crystal  symmetry  case  functional  remark  calculated bandgap energy [eV]  expt.
InAl3P3As  Pm  -  GW (G₀W₀@HSE06)  -  2.61  -
SmScGe  I4/mmm  (100) surface, film 4.3 angstroms in thickness  DFT (PBEsol)  -  0.00  -
Sn2Se3Te  Pmn2_1  ultrathin sheet, thickness of 2 layers  HSE06+D3(BJ)  -  0.55  -
K5LiSb2  R-3m  -  HISS  -  1.34  -
ZnHg2Se3  P1  -  r2SCAN+D3(BJ)  -  0.76  -
ScInAl  -  (11-20)-oriented film, thickness ≈ 14 Å  DFT-LDA  -  0.00  -
BeHg4Te5  Cm  (010) surface, 8.9 Å film  HSE06 hybrid DFT  -  1.50  -
NbRhNi2  P4/mmm  -  DFT-LDA  -  0.00  -
In2Ga2S5Se  C2  (100) surface, film 13.9 angstroms in thickness  HSE06 hybrid DFT  doubtful: the cells may differ in a second way, such as a distortion that only some of them made, so their differences needn't come from the stated change  1.88  -
Si4C  I4_1/amd  -  HSE06 hybrid DFT  -  0.00  Si0.8C0.2 (alloy, amorphous): band gap 2.0 eV (film, plasma-deposited from SiH4 and C2H4)
zircon-type ZrSiO4  -  -  DFT (PBEsol)  -  4.71  band gap 7.1 eV (estimate from synchrotron-excited luminescence spectra)
HfTeHI  R3m  ultrathin sheet, thickness of 2 layers  HSE06+D3(BJ)  -  1.26  -
MgSc2N  P63/mmc  (10-10) surface, 5.5 Å film  DFT (PBEsol)  -  0.00  -
RuRh2Pd  P4/mmm  (110) surface, film 5.7 angstroms in thickness  r2SCAN+SOC  -  0.00  -
Ti7Nb3  C2/m  (010) surface, film 9.2 angstroms in thickness  DFT (PBEsol)  -  0.00  bulk Ti7Nb3 (phase not stated): band gap 0 eV (a metal, no gap)
YPd2Sn  P63/mmc  (10-10) surface, 7.8 Å film  HSE06 hybrid DFT  -  0.00  bulk YPd2Sn (Fm-3m): band gap 0 eV (a metal, no gap)